According to r2SCAN+rVV10, monoclinic Hg₃Rb₃Cl₅ [P2/m] has an energy of formation of -1.4 eV/atom. At the r2SCAN+rVV10 level, cubic strontium zirconium oxide shows a net moment of 0.0 μB/atom. According to DFT-LDA, tetragonal LiAlS₂ (lithium aluminum disulfide) [I4̄2d] has a depth of absorption at 30.4 nm by TDDFT of 421.0 nm, a depth of absorption at 58.4 nm by TDDFT of 26.7 nm, a reflectance at 30.4 nm by TDDFT of 0.15 %, a reflectance at 58.4 nm by TDDFT of 5.8 % and a depth of absorption at 30.4 nm over that at 58.4 nm of 15.8. According to a Pourbaix diagram (r2SCAN+rVV10, with tabulated energies of ions and oxides), TiV4B4P3 [P-6m2] (pH: 7) has a driving force to decompose in water at pH 7 and 1.23 V of 6.80 eV per atom, a share of its atoms other than O and H that dissolve or leave as gas at pH 7 and 1.23 V of 92 % and a volume of the solids with oxygen that it turns into at pH 7 and 1.23 V, over its own of 0.2. According to r2SCAN+D4, orthorhombic WCuAgSe₄ [I222] has a net moment of 0.0 μB/atom. According to r²SCAN, tetragonal CuYOSe [P4/nmm] has a mean electron mass of 0.33 m_e. At the phonons alone in r2SCAN, at 300 K level, hexagonal AlPtZr [P6̄2m] shows a mean free path of electrons at 300 K in r2SCAN of 3.3 nm. According to r²SCAN, CrSi2-type Sn₂Hf (wavelength: 633, thickness: 10) has a chroma C* of 1, a share of sunlight that a flat surface absorbs of 41 %, a transmittance of daylight through a film 10 nm thick of 18 %, a width of the hyperbolic range of photon energy of 0.00 eV and a contrast of the reflectance between polarisations at 633 nm of 6 points. According to r2SCAN+rVV10, orthorhombic Ac₂KSbTe₅ [Pmm2] has a volume of 35 Å³/atom. As measured, PbI2 (R-3m) has a volume of 41.84 Å³/atom (diffraction). According to rev-vdW-DF2, PbI2 [P4/nmm] has a volume of 38 Å³/atom. Measurements on BaGa2SnSe6 (trigonal, R3) find a band gap of 1.95 eV. According to HSE, BaGa2SnSe6 [P1] has a band gap by HSE06 of 2.52 eV. At the r²SCAN level, monoclinic CsHTe·H₂O [Cm] shows a density of 3.24 g/cm³ and a cohesive energy of 2.97 eV/atom. According to r²SCAN, orthorhombic TaSbO₄ [Pna2₁] has a shear modulus of 56.8 GPa and a Young's modulus of 138 GPa. According to r²SCAN, rhombohedral PbHfB₂O₆ [R3̄] (temperature: 300) has a lattice thermal conductivity in its best direction at 300 K by the Boltzmann equation in r2SCAN of 2.80 W/(m K), a lattice thermal conductivity in its worst direction at 300 K by the Boltzmann equation in r2SCAN of 1.82 W/(m K), a ratio of the best direction's lattice thermal conductivity to the worst's at 300 K by the Boltzmann equation in r2SCAN of 1.54, a mean lattice thermal conductivity with one isotope of each element at 300 K by the Boltzmann equation in r2SCAN of 2.53 W/(m K), a mean width of the phonons, as a share of their frequency, in r2SCAN at 300 K of 3.2 % and a free path beyond which half of the heat is carried at 300 K by the Boltzmann equation in r2SCAN of 5.6 nm. Experiment gives GaCuGeS4 (tetragonal) a density of 3.83 g/cm³ (directly measured). At the r²SCAN level, tetragonal GaCuGeS₄ [I4̄] shows a density of 3.86 g/cm³ and an energy above competing phases of -4 meV/atom. According to r²SCAN, trigonal AlCaSi₃ [P3m1] has an energy of formation of -0.2 eV/atom. According to r²SCAN, monoclinic InPd₂K₂ [P2₁/m] has a net moment of 0.0 μB/atom. According to r²SCAN, hexagonal Cd₂Lu [P6/mmm] has a density of 9.60 g/cm³, an energy above competing phases of -16 meV/atom, a cohesive energy of 2.45 eV/atom and a states at Fermi level of 0.57 per eV per atom. According to QSGW with the vertex, monoclinic Ti₂YO₅F [Cm] has a band gap by QSGW with the vertex of 5.94 eV and a least direct gap by QSGW with the vertex of 6.15 eV. According to r²SCAN, SnWO4 [Ama2] has a net moment of 0.0 μB/atom. At the r²SCAN level, orthorhombic Ti₃La₂SrO₁₀ [Cmcm] shows an energy of formation of -3.6 eV/atom. According to r2SCAN+rVV10, BaSbTe2F [Pmn21] has a net moment of 0.0 μB/atom. According to a learned potential, Reuss's bound at 300 K, on a structure that the potential relaxed and DFT didn't, tetragonal Ir₅TiMg₂B₂ [P4/mbm] has a Reuss bulk modulus at 300 K by a learned potential of 226 GPa. In experiments on GeP (C2/m), the formation enthalpy is -0.109 eV/atom (298.15 K). According to r2SCAN+rVV10, monoclinic GeP [C2/m] has an energy of formation of 0.0 eV/atom. At the r²SCAN level, orthorhombic PbHgS₄C₄N₄ [I222] (remark: without LO-TO splitting) shows a top optical phonon of 2140 cm-1. According to r²SCAN, rhombohedral Sc₇CoCl₁₂ [R3̄] has a share of the lattice thermal conductivity that is tunnelling between modes in r2SCAN at 300 K of 12 %, a ratio of the best direction's lattice thermal conductivity to the worst's at 300 K by the Boltzmann equation in r2SCAN of 1.25, a lattice thermal conductivity in its worst direction at 300 K by the Boltzmann equation in r2SCAN of 1.54 W/(m K), a mean width of the phonons, as a share of their frequency, in r2SCAN at 300 K of 2.1 %, a lattice thermal conductivity in its best direction at 300 K by the Boltzmann equation in r2SCAN of 1.93 W/(m K) and a free path beyond which half of the heat is carried at 300 K by the Boltzmann equation in r2SCAN of 24.2 nm. At the an independent-particle absorption spectrum (r2SCAN+rVV10, shifted to G0W0's gap) level, NaNbTe2 [P-6m2] shows a computed height of the onset of absorption above the band gap of 0.48 eV. According to GGA-PBEsol, tetragonal CuPt₇Zr₄Sc₄ [P4/mmm] (wavelength: 633, thickness: 10) has a least plasma energy over polarisations of 3.33 eV, a ratio of the second-greatest to the greatest of the three principal plasma energies of 1, a reflectance at 633 nm of 62 %, a plasmonic quality −ε1/ε2 at 633 nm of 0.75, a lightness L* of 77 and a redness a* of 0.00. According to r²SCAN, tetragonal ZrGeO₄ (zirconium germanate) [I4₁md] has a net moment of 0.0 μB/atom. At the r2SCAN, static, by perturbation theory level, AlO(OH) [Pmn21] shows a powder-averaged static d of 0.47 pm/V and a largest static d for like polarisations of 0.80 pm/V. At the r²SCAN level, cubic SrKSb [F4̄3m] shows a density of 3.22 g/cm³, an energy above competing phases of 69 meV/atom and a cohesive energy of 2.65 eV/atom. According to Boltzmann equation in PET-MAD, on a structure that the potential relaxed and DFT didn't, La3PSe3 [Pm-3m] (temperature: 300) has a share of the lattice thermal conductivity that is tunnelling between modes at 300 K by the Boltzmann equation in a learned potential of 3 %, a share of the heat-carrying phonons' scattering that is by four-phonon collisions at 300 K by the Boltzmann equation in a learned potential of 9 % and a free path beyond which half of the heat is carried at 300 K by the Boltzmann equation in a learned potential of 41.0 nm.